Nb2SnC MAX phase: theory against experiment

Lattice constant c
- calculated, MS2: 13.85 Å
- calculated, BLYP: 13.94 Å
- calculated, revPBE+D3: 13.73 Å
- calculated, PBE0: 13.7 Å
- calculated, r2SCAN+D3: 13.73 Å
- calculated, DFT-PBE: 13.89 Å
- calculated, r2SCANh: 13.72 Å
- calculated, DFT-PBEsol: 13.75 Å
- calculated, vdW-DF2: 14.02 Å
- calculated, DFT-HSE06: 13.71 Å
- calculated, DFT-r2SCAN: 13.78 Å
- calculated, OFR2: 13.69 Å
- calculated, r2SCAN+rVV10: 13.76 Å
- calculated, DFT (LDA): 13.65 Å
- lab: 13.8 Å (MAX phase)
- lab: 13.874 Å (synchrotron powder X-ray diffraction)
- lab: 13.813 Å (powder, X-ray diffraction)
- lab: 13.77 Å (Cr2AlC type)

Superconducting temperature
- calculated, PBEsol + spin-orbit coupling, by Allen and Dynes formula: 0.52 K
- calculated, r2SCAN, by McMillan's formula: 1.3 K
- calculated, PBEsol + spin-orbit coupling, by McMillan's formula: 0.51 K
- calculated, PBEsol + spin-orbit coupling: 0.44 K
- calculated, DFT-r2SCAN: 1.1 K
- calculated, isotropic Eliashberg theory in r2SCAN: 1.1 K
- calculated, anisotropic Eliashberg theory in r2SCAN: 1.4 K
- calculated, r2SCAN, by Allen and Dynes formula: 1.4 K
- lab: 7.8 K

Bulk modulus
- calculated, RPA, on the r2SCAN structure: 178 GPa
- calculated, DFT (LDA): 187 GPa
- calculated, DFT-r2SCAN: 171 GPa
- calculated, PBEsol, Reuss's bound at 300 K, on the crystal relaxed again in that: 171 GPa
- calculated, DFT-PBE: 162 GPa
- calculated, PBE0: 185 GPa
- calculated, r2SCAN, Reuss's bound at 300 K: 163 GPa
- calculated, RPBE: 153 GPa
- calculated, r2SCAN+D3: 178 GPa
- calculated, DFT-PBEsol: 177.2 GPa
- calculated, PET-MAD, Reuss's bound at 300 K, on a structure that the potential relaxed and DFT didn't: 122 GPa
- calculated, SCAN: 173 GPa
- calculated, r2SCAN0: 191 GPa
- calculated, BLYP: 136 GPa
- lab: 180 GPa (211 MAX phase, hexagonal, powder, 300 K, high-pressure synchrotron XRD in DAC)